DFT results

compound & symmetry & case & functional & remark & result & lab value \\
\hline
2H-tungsten diselenide & - & neutral selenium vacancy defect, Se-rich limit, 24-atom supercell & PBE+D3(BJ) & - & formation energy E$_{f}$ 3.23 eV & - \\
C54 titanium digermanide & - & (010) facet, 10.7 Å thick layer & WC & - & mean density of states in a window of roughly ±0.2 eV centred on E$_{F}$ 0.525 states/eV per atom & - \\
Li$_{4}$Cu$_{3}$AgS$_{4}$ & I$\bar{4}$2m, tetragonal & - & DFT-r2SCAN & - & average volume per atom 15.2 A^3/atom & - \\
CsRbTl$_{2}$Cl$_{6}$ & F$\bar{4}$3m, cubic & - & WC & - & computed band gap 0.88 eV & - \\
HfTiSe$_{2}$Te$_{2}$ & P2/m, monoclinic & - & r²SCAN+rVV10 & - & computed band gap 0.00 eV & - \\
CaFCl & P6$_{3}$/mmc, hexagonal & (11$\bar{2}$0) facet, 5.9 Å thick layer & r²SCAN+rVV10 & - & conduction band minimum below the vacuum level 1.23 eV & - \\
Fe3NiP2 & Pmn21 & (100) surface, 7.0 Å film & DFT-r2SCAN & doubtful & work function φ 4.69 eV & - \\
alpha-germanium selenide & Pnma, orthorhombic & 2D sheet, 1 layer thick & HSE06@PBE & - & computed band gap 1.61 eV & GeSe (Pnma): band gap = 1.26 eV (nanostructure, 4 layers, diffuse reflectance) \\
stishovite (silica) & - & (110) facet, 14.8 Å thick layer & PBE+D3(BJ) & - & conduction band minimum below the vacuum level 3.91 eV & SiO2 (amorphous): electron affinity = 0.9 eV (300 K, approximate) \\
Hf$_{2}$N$_{2}$O & C2/m, monoclinic & (100) facet, 11.1 Å thick layer & DFT-PBEsol & - & conduction band minimum below the vacuum level 3.02 eV & - \\
WC-type tungsten mononitride & - & antimony substitutional on tungsten, x_Sb = 25% & DFT-PBEsol & - & cell length a 2.952 Å; lattice parameter c 2.968 Å; average distance from the dopant site to its 6 nearest neighbors 2.359 Å; change in cell volume per atom 10.37 % & - \\
Ag$_{2}$GeS$_{3}$ & Cmc2$_{1}$, orthorhombic & (100) facet, 11.7 Å thick layer & DFT-r2SCAN & - & valence band maximum below the vacuum level 5.78 eV & - \\